How well do first-principles methods describe A15 Nb3Pt?

Lattice constant a: calculated: PBEsol 5.127 Å; PBE 5.183 Å; r2SCAN 5.169 Å | lab: 5.155 Å; 5.159 Å (diffraction)
Band gap: calculated: r2SCAN 0.00 eV; HSE06 0.00 eV; rSCAN 0.00 eV; PBEsol+SOC 0.00 eV; LDA 0.00 eV; MS1 0.00 eV; HSE12s 0.00 eV; optB88-vdW 0.00 eV; PBE 0.00 eV; r²SCAN-L 0.00 eV; PBEsol 0.00 eV; TASK 0.00 eV; MS2 0.00 eV; vdW-DF-cx 0.00 eV | lab: 0 eV (A15, a metal, no gap)
Superconducting temperature: calculated: isotropic Eliashberg theory in PBEsol 17.4 K; PBEsol + spin-orbit coupling, by Allen and Dynes formula 16 K; anisotropic Eliashberg theory in PBEsol 18 K; r²SCAN, by McMillan's formula 22 K; PBEsol + spin-orbit coupling, by McMillan's formula 15 K; PBEsol + spin-orbit coupling 15 K; r2SCAN 27 K; r²SCAN, by Allen and Dynes formula 27 K | lab: 10.9 K (A15)